| compound | space group | system | method | remark | atomic volume [Å³/atom] | experimental value |
|---|---|---|---|---|---|---|
| HfWSiPd | Pmmm | external pressure of 10 GPa | SevenNet-l3i5 (machine-learned potential) | doubtful: it relaxed to a cell whose proportions differ from the given one's by over 8% | 15 | - |
| PdIn | P-3m1 | - | MACE-MPA-0 (machine-learned potential) | - | 20 | - |
| SnSi7 | R3 | -4.5% biaxial strain in the (11-20) plane | PET-OMat-S (machine-learned potential) | - | 19 | - |
| GdInPb | P6_3/mmc | - | PET-OMat-S (machine-learned potential) | - | 28 | - |
| LaInO3 (lanthanum indate) | R-3c | uniaxially strained by +1% along [0001] | MACE-MPA-0 (machine-learned potential) | - | 14 | unstrained LaInO3 (Pnma): volume = 13.97 Å³/atom (295 K, diffraction) |
| LiAsBr4 | C2/m | - | PBEsol+D3 | - | 25 | - |
| HfZrWN3 | P3m1 | - | MACE-MPA-0 (machine-learned potential) | - | 11 | - |
| 4H-lead(II) iodide | - | - | rVV10 | - | 43 | volume = 41.84 Å³/atom (diffraction) |
| SnSi4C5 | P3m1 | -0.75% biaxial strain in the (0001) plane | PBEsol | - | 11 | - |
| Al4As3Sb | R3m | at 4 GPa | r²SCAN | - | 23 | - |
| IrCoAl2 | P4/mmm | +1.2% uniaxial strain along [001] | PBEsol | - | 12 | - |
| zinc-blende CdTe | F-43m | -1% biaxial strain in the (001) plane | PW91 | - | 36 | unstrained CdTe (F-43m): volume = 34.01 Å³/atom (diffraction) |
| TaW2Mo2 | C2/m | -0.8% biaxial strain in the (001) plane | EAM (force field) | - | 16 | - |
| Rh (rhodium metal) | Fm-3m | - | r²SCAN | - | 14 | volume = 13.75 Å³/atom (diffraction) |
| TlAg2PS4 | I-42m | - | PET-OMat-S (machine-learned potential) | - | 23 | - |
| rock-salt yttrium monoselenide | Fm-3m | external pressure of 3 GPa | PW91 | - | 23 | YSe (Fm-3m) at ambient pressure: volume = 23.19 Å³/atom (diffraction) |
| Y2CdP2Br2 | R3m | +1.5% biaxial strain parallel to (0001) | PBE | - | 31 | - |
| Sb2GaP2As | P3m1 | - | WC | - | 27 | - |
| Cd3Zn2S3Se2 | R3m | -1.5% uniaxial strain along [1-100] | PBEsol | - | 24 | - |
| LaNi2Ge2 | I4/mmm | - | MACE-MPA-0 (machine-learned potential) | - | 18 | - |
| beta-silver aluminum oxide | - | -1.2% biaxial strain parallel to (010) | MACE-MPA-0 (machine-learned potential) | - | 13 | unstrained AgAlO2 (Pna21): volume = 12.73 Å³/atom (diffraction) |
| InAlAsSb | R3m | - | PBEsol+D3(BJ) | - | 28 | - |
| MgPbO2 | P4/nmm | - | rev-vdW-DF2 | - | 18 | - |
| B2 AlCo | - | - | MACE-MPA-0 (machine-learned potential) | - | 12 | - |